Computed values

According to revPBE+SOC, α-cesium lead bromide has a mean atomic volume of 45.1 A^3/atom. Measurements on CsPbBr3 (Pm-3m) find a volume of 40.45 Å³/atom (diffraction). According to MACE-MPA-0 (machine-learned potential), LiInHf₂O₆ in Pmm2, #25 has a mean atomic volume of 14.6 A^3/atom. According to DFT (r2SCAN), MgLa2TiO6 in P4/mmm has a mean atomic volume of 12.0 A^3/atom. Experimentally, MgLa2TiO6 (P21/c) has a volume of 12.10 Å³/atom (diffraction). According to MACE-MPA-0 (machine-learned potential), Pb₃SnHf₂O₉ in P4/mmm, #123 has a mean atomic volume of 14.2 A^3/atom. According to PET-MAD-S 1.6 (machine-learned potential), Ni3Al4 in R-3m has a mean atomic volume of 13.0 A^3/atom. At the DFT (r2SCAN) level, VWO5 in I4mm shows a mean atomic volume of 16.6 A^3/atom. At the PET-OMat-S+D3(BJ) (machine-learned potential) level, Na5H7Se4O18 in P-1 (+2.4% biaxial strain in the (010) plane) shows a mean atomic volume of 12.3 A^3/atom. In experiments on unstrained Na5H7Se4O18 (P-1), the volume is 11.94 Å³/atom (diffraction). According to DFT-PBE, MnFe₂CoNi₂ in P2/m, #10 ([010] axis strained uniaxially by +0.8%) has a mean atomic volume of 11.7 A^3/atom. According to r²SCAN+D3(BJ)-ATM, Si₂CO₆ in C222, #21 has a mean atomic volume of 11.5 A^3/atom. At the DFT-PBEsol level, Na₂FCl in R3̄m, #166 shows a mean atomic volume of 16.9 A^3/atom. At the CHGNet 0.3.0 (machine-learned potential) level, CrN (chromium nitride) in I4/mmm, #139 (under biaxial strain of -4.5% in the (001) plane) shows a mean atomic volume of 8.7 A^3/atom. As measured, unstrained CrN (Fm-3m) has a volume of 8.92 Å³/atom (diffraction). At the DFT-PBE level, AgCu₃Ni₂Sn₂ in Amm2, #38 (under an applied pressure of 8 GPa) shows a mean atomic volume of 14.0 A^3/atom. At the DFT-PBEsol level, ordered CdSe₀.₂₅Te₀.₇₅ in R3̄m, #166 shows a mean atomic volume of 26.0 A^3/atom. At the rVV10 level, GaB₃N₂P₂ in Pmm2, #25 shows a mean atomic volume of 14.1 A^3/atom. At the optB88-vdW level, LaRhSi₃ in I4mm, #107 shows a mean atomic volume of 18.4 A^3/atom. At the DFT-PBEsol level, ordered LiTa₀.₅Nb₀.₅O₃ in R3̄, #148 (under biaxial strain of -2.4% in the (0001) plane) shows a mean atomic volume of 10.3 A^3/atom.